Sn2AlLa9 (No. 123), Pb_Sn, 1 in 4; hybrid DFT (HSE06); energy of substitution: 0.30 eV
In5NAs4 (No. 82), H_i (q = 0), 30-atom cell; DFT (r2SCAN); calculated HOMO-LUMO gap: 0.000 eV
L10 CdPd (110) surface, 8.5 Å film; DFT (r2SCAN); electronic DOS in a window of about ±0.2 eV centered on the Fermi energy: 0.427 states/eV per atom
Ni2PdPt3Fe6 (No. 123); DFT (r2SCAN); bulk modulus: 199 GPa
CuPdLaCa (No. 38), Y_La, 1 in 6; hybrid DFT (HSE06) (remark: doubtful: it includes the strain energy of another functional's geometry); energy of substitution: -0.05 eV
ZnPt2Sc (No. 139), Pt_Sc (q = 0), 32-atom cell; r2SCAN+SOC; electronic DOS in a window of about ±0.4 eV centered on the Fermi energy: 0.290 states/eV per atom
Sn2FeHf6 (No. 189); DFT (r2SCAN); heat of formation: -0.31 eV/atom
Sr3Ir2Ga4 (C2/m), (010) surface, 6.7 Å film; vdW-DF; work function Φ: 2.68 eV
Hf3Ti3C2N4 (P3m1), Mo substituting for Hf (site 2 of 3), 1 in 12; DFT (PBEsol); energy of substitution: 2.66 eV
CoHf2Si2 (010) surface (No. 12), 5.8 Å film; hybrid DFT (HSE06); work function Φ: 4.21 eV
Cu2MgSe2 (11-20) surface (No. 166), 7.8 Å film; HSEsol; ionization energy: 5.62 eV
Ni2Fe7 (0001) surface (No. 164), 7.3 Å film; DFT (r2SCAN); work function Φ: 3.59 eV
Ruddlesden-Popper Fe2Sr3O6 (101) surface, 11.2 Å film; DFT (r2SCAN) (remark: not the ground state); surface energy: 0.87 J/m²
Al2Cu3Au (001) surface (No. 141), 5.7 Å film; BEEF-vdW (remark: doubtful: it includes the strain energy of another functional's geometry); surface energy: 1.55 J/m²
Ca2Mg2CuP3 (P63/mmc), neutral P-on-Cu antisite, 48-atom cell; RS-DDH; calculated largest eigenvalue gap in the neighborhood of the Fermi level: 0.730 eV; calculated HOMO-LUMO gap: 0.730 eV
double perovskite ReCoBa2O6; r2SCAN+rVV10 (remark: not the ground state); maximum atom-resolved spin moment: 2.389 μ_B
NiSeO3 (Pnma); HSE12 (remark: not the ground state); calculated largest eigenvalue gap in the neighborhood of the Fermi level: 4.981 eV; calculated HOMO-LUMO gap: 4.981 eV; maximum atom-resolved spin moment: 1.794 μ_B; vs expt.: ordered moment 2.11 μB (for Ni, 2.3 K, neutron powder diffraction)
Ni3Ta (No. 223), Ti_Ta, 1 in 8; DFT (r2SCAN); energy of substitution: -0.08 eV
Al6P5Sb (100) surface (No. 5), 5.9 Å film; BEEF-vdW; electron affinity (EA): 5.22 eV
SnCr4S8 (001) surface (No. 216), 5.0 Å film; PBEsol+DMFT; max. long-lived d moment (PM state): 3.077 μ_B; max. d-shell μ_inst: 3.304 μ_B
BaRh2In (R-3m), (11-20) surface, 6.9 Å film; DFT (PBEsol); electronic DOS in a window of about ±0.2 eV centered on the Fermi energy: 0.677 states/eV per atom
SnTe2 (No. 186), Al_Sn, 1 in 8; r2SCAN+D3(BJ); energy of substitution: -0.38 eV
Cu4Sc2Y2O4Te3Se (No. 107); MS0; orientationally averaged effective hole mass (harmonic average): 0.482 m_e
IrCs2ClBr5 (100) surface (No. 107), 14.7 Å film; BEEF-vdW; electronic DOS in a window of about ±0.2 eV centered on the Fermi energy: 0.820 states/eV per atom; spin polarization near EF: -86.29 %; maximum atom-resolved spin moment: 0.639 μ_B
Ga2Ni2YMg (10-10) surface (No. 164), 3.6 Å film; DFT (r2SCAN); surface energy: 1.74 J/m²
Hg2Ge2P3As (C2); DFT-LDA; mean atomic volume: 22.5 Å^3/atom
NiPtTa4, film with its surfaces parallel to the (101) planes, about 8 Å thick, with Cu for the outermost Ni; DFT (PBEsol); electronic DOS in a window of about ±0.2 eV centered on the Fermi energy: 1.056 states/eV per atom
Y2Pt3AgGe4 (P-4m2), neutral Pt vacancy (4-fold site), 30-atom cell, from the pure elements; SevenNet-l3i5 (machine-learned potential); formation energy: 1.79 eV
Pt2ZrSe4Te2 (No. 8), isolated sheet, 1 layer; HSE06+D3(BJ) (remark: doubtful); ionization energy: 5.05 eV
OsCrKO6 (11-20) surface (No. 149), 5.1 Å film; hybrid DFT (HSE06) (remark: not the ground state); maximum atom-resolved spin moment: 0.939 μ_B
NiLaO3 (No. 167), Ca_La, 1 in 8; DFT (r2SCAN); a-axis lattice constant: 5.435 Å; lattice parameter c: 13.04 Å; average nearest-neighbor distance at the 9-coordinate dopant site: 2.616 Å; volumetric strain based on volume per atom: -1.318 %
Ta2ZrN4 (No. 63), Ta_Zr (q = 0), 42-atom cell; OFR2; electronic DOS in a window of about ±0.4 eV centered on the Fermi energy: 0.322 states/eV per atom